{"compound": "Ag2HfZn3", "space_group": "P4/mmm", "method": "DFT (LDA)", "atomic volume [Å^3/atom]": 15.1}
{"compound": "hexagonal CrP2", "space_group": "P63/mmc", "method": "hybrid DFT (HSE06)", "atomic volume [Å^3/atom]": 13.9}
{"compound": "In2Ga2AsP3", "space_group": "R3m", "system": "at 0.5 GPa", "method": "hybrid DFT (HSE06)", "atomic volume [Å^3/atom]": 23.7}
{"compound": "tetragonal Ba2OTe", "space_group": "P4/nmm", "method": "DFT (r2SCAN)", "atomic volume [Å^3/atom]": 32.4, "expt.": "volume = 31.49 Å³/atom (200 K, diffraction)"}
{"compound": "tetragonal Cd2GaLiTe4", "space_group": "I-42m", "system": "pressure: 6 GPa", "method": "hybrid DFT (HSE06)", "atomic volume [Å^3/atom]": 28.6}
{"compound": "Ca3CoC4", "space_group": "C2/m", "method": "hybrid DFT (HSE06)", "atomic volume [Å^3/atom]": 15.3}
{"compound": "orthorhombic AgGa3Sc2", "space_group": "Pmm2", "system": "pressure: 8 GPa", "method": "DFT-PBEsol", "atomic volume [Å^3/atom]": 16.3}
{"compound": "tetragonal AuCuPd2", "space_group": "P4/mmm", "method": "DFT (r2SCAN)", "atomic volume [Å^3/atom]": 14.8}